orthorhombic ordered Ga0.2Al0.8As (space group Imm2, No. 44)
functional: MACE-MPA-0+D3(BJ) (machine-learned potential)
formation enthalpy: -0.41 eV per atom

ceria (CeO2) (space group Fm-3m)
functional: PBE
B_0: 174 GPa
expt.: bulk modulus 202 GPa (cubic fluorite, high-pressure powder XRD)

rhombohedral Ir1 Ni3 Si8 (space group R-3m, No. 166), -2.4% biaxial strain in the (0001) plane
functional: PBE
V/N: 13.7 Å³/atom

monoclinic ordered TiGe0.5Si1.5 (space group P2/c, No. 13), +3% biaxial strain in the (001) plane, other dimensions held
functional: PET-OMAD-S (machine-learned potential)
strain energy: 21.86 meV/atom
average in-plane stress (tensile positive): 7.650 GPa

hexagonal Co1 Ru3 (space group P-6m2, No. 187), +1% biaxial strain in the (0001) plane
functional: LDA
magnetization M: 0.26 μB per atom

rhombohedral As1 F1 N1 Na1 (space group R3m, No. 160)
functional: r²SCAN+D3(BJ)
remark: doubtful: it includes the strain energy of another functional's geometry
formation enthalpy: -1.06 eV per atom

Al4P3As (space group Amm2)
functional: PBEsol
total (electronic + ionic) dielectric constant: 10.8

orthorhombic ordered W0.5Mo0.5N (space group Imm2, No. 44), +1% uniaxial strain along [010], other dimensions held
functional: PBEsol
DOS near E_F (about ±0.2 eV): 0.434 states/eV per atom
strain energy: 2.440 meV/atom
axial stress under uniaxial loading (tensile positive): 7.981 GPa

monoclinic yttria (space group P21/m, No. 11)
functional: SevenNet-0 (machine-learned potential)
formation enthalpy: -3.51 eV per atom
expt.: Y2O3 (cubic, Ia-3): formation enthalpy -455.4 kcal/mol (298 K)

α-WSnO4, +2.4% biaxial strain in the (010) plane
functional: HSE06@PBE
calculated direct band gap: 2.666 eV
expt.: unstrained WSnO4 (β, cubic, P213): band gap 2.6 eV

orthorhombic Al2 As1 Ga1 P2 (space group Imm2, No. 44)
functional: r2SCAN
remark: without LO-TO splitting
maximum zone-center phonon frequency (no LO-TO splitting): 440 1/cm

rhombohedral In1 O6 Sc1 Zn3 (space group R3m, No. 160), on the lattice of Zn3InAlO6
functional: r2SCAN
calculated band gap: 2.01 eV